{"formula": "Cs5RbAu2Ge8", "sg": "Pm, #6", "xc": "MACE-MPA-0 (machine-learned potential)", "volume per atom [A^3/atom]": 37.3}
{"formula": "LuScSi2O7", "sg": "C2", "case": "neutral Si vacancy, 33-atom cell", "xc": "r2SCAN", "total spin moment ms of the cell [μ_B]": 4, "max. atomic spin moment ms [μ_B]": 0.871}
{"formula": "GaAlO3", "sg": "R3m", "case": "sheet, 1 layer", "xc": "HSE06+D3(BJ)", "computed energy gap [eV]": 3.07, "expt.": "GaAlO3 (alloy, R-3c): band gap 6.45 eV (film, XPS energy-loss onset)"}
{"formula": "MnP", "case": "(100) slab, approximately 8 Å thick, with Te on the outermost P sites", "xc": "LDA", "magnetic moment per atom [μB per atom]": 1.14}
{"formula": "alpha-Li2O", "case": "(1 1 1) slab, slab thickness = 16.0 Å", "xc": "PBE", "E_vac − E_VBM [eV]": 3.94}
{"formula": "NaOH", "sg": "Pbcm, #57", "case": "v_O^{0} defect, 24-atom host supercell, chemical potentials taken from the elemental phases", "xc": "PBEsol+D3(BJ)", "remark": "doubtful: it includes the strain energy of another functional's geometry", "defect formation energy [eV]": 3.97}
{"formula": "NiPS3", "sg": "C2/m, #12", "case": "v_P^{0} defect, cell size N_atoms = 30", "xc": "LDA", "remark": "doubtful: the moment doesn't fit the electron count, so bands are partly filled on this k-mesh", "total spin moment ms of the cell [μ_B]": 2.613, "max. atomic spin moment ms [μ_B]": 0.493}
{"formula": "InAlO3", "sg": "P63/mmc, #194", "case": "(10-10) slab, slab thickness = 11.3 Å", "xc": "PBE0@PBE", "E_vac − E_VBM [eV]": 7.21}
{"formula": "Pd2Si", "sg": "P31m, #157", "case": "H_i^{0} defect, supercell of 27 atoms, under silicon-rich conditions", "xc": "PET-OMat-S (machine-learned potential)", "defect formation energy [eV]": 0.74}
{"formula": "InAl5N6", "sg": "R3", "case": "neutral N vacancy (site 4 of 4), 24-atom cell", "xc": "LDA", "remark": "doubtful", "total spin moment ms of the cell [μ_B]": 0.000, "max. atomic spin moment ms [μ_B]": 0.000}
{"formula": "TaSn2S3Se3", "case": "v_Sn^{0} defect (next to 2 S and 4 Se) in a sheet, cell size N_atoms = 27", "xc": "r2SCAN", "density of states within about 0.4 eV of the Fermi energy [states/eV per atom]": 0.171}
{"formula": "BaSrTi2O6", "sg": "R3m, #160", "xc": "HSE06", "computed energy gap [eV]": 3.54, "expt.": "Ba0.5Sr0.5TiO3 (alloy, Pm-3m): optical gap 3.05 eV (film, spin-coated at 5500 rpm on Si(100), annealed 850 C, reflectance Tauc plot)"}
{"formula": "Ti2V4TaNbSi8", "sg": "Amm2, #38", "xc": "PBEsol", "formation energy from the elements [eV per atom]": -0.43}
{"formula": "fcc Ac", "case": "Cs_Ac defect, dopant: Cs, 6.25%", "xc": "r2SCAN", "density of states within about 0.4 eV of the Fermi energy [states/eV per atom]": 1.481}
{"formula": "NiMn", "sg": "R-3m", "case": "(10-10) surface, 7.7 Å film", "xc": "PBE", "remark": "doubtful", "density of states within about 0.2 eV of the Fermi energy [states/eV per atom]": 1.860}
{"formula": "rutile WO2", "sg": "P42/mnm", "case": "(110) surface, 3.5 Å film", "xc": "PBEsol", "surface energy per unit area [J m⁻²]": 1.63}